First-principles data

Compound	Space group	Case	experimental value	Theory	Remark	Result
MgRuNi2C	P4/mmm	-	-	PBEsol	-	wavenumber of the lowest-lying optical phonon at the Brillouin zone centre (negative if imaginary) 141.9 cm⁻¹
K₂BaSnI₆	R3	-	-	r2SCAN+D3(BJ)+SOC	-	electron effective mass 0.90 mₑ
TaNSe	C2/m	-	-	r2SCAN	-	V/N 20.4 Å3/atom
CsNbS2	P-6m2	-	-	r2SCAN	-	V/N 22.6 Å3/atom
CuYIn	P6₃/mmc	-	-	AM05	-	E_f -0.38 eV/atom
Ti₃NbC	Pm3̄m	-	-	PBEsol	-	DOS within ~0.4 eV of EF 1.042 states/eV per atom; highest phonon frequency at q = 0 for the cell used in the calculation 608.4 cm⁻¹
MgCdZn₂Te₄	I4̄2m	-	-	r2SCAN	without LO-TO splitting	highest optical phonon frequency at Γ 267 cm⁻¹
ordered Mg₀.₅Zn₀.₅O	P4̄m2	-2% uniaxial strain along [001]	Mg0.5Zn0.5O (alloy, P63mc): band gap 4.5 eV (film)	HSE06	-	calculated direct gap Eg,dir 3.714 eV
In₂Si₂S₃O₃	P1	+2% uniaxial strain along [001]	-	TPSS	-	calculated direct gap Eg,dir 2.058 eV
W2V2CN3	Pm	-	-	PBEsol	-	E_f -0.56 eV/atom
KAuO2	Cmcm	-	-	HSE06+BSE	-	Eb (lowest direct exciton) 2.255 eV
Ti₂VMoC₄	P2/m	-	-	PBEsol	-	room-temperature resistivity 29.1 μΩ-cm
kesterite-type Cu₂ZnGeTe₄	-	-1% biaxial strain in the (001) plane	-	HSE06	-	calculated bandgap 0.70 eV
Cd₂Hg₂ZnSe₅	Cm	-	-	Stillinger-Weber (force field)	-	wavenumber of the lowest-lying optical phonon at the Brillouin zone centre (negative if imaginary) 52.67 cm⁻¹
VSb₄	C2/c	-	-	HSE06	doubtful: it relaxed to a cell whose proportions differ from the given one's by over 8%	maximum local spin moment 2.672 Bohr magnetons
SrCaO2	I41/amd	+3% uniaxial strain along [110], other dimensions held	-	r2SCAN	-	⟨dNN⟩ 2.423 Å; smallest first-neighbour distance of strontium 2.540 Å; largest Sr–ligand distance in the first coordination shell 2.579 Å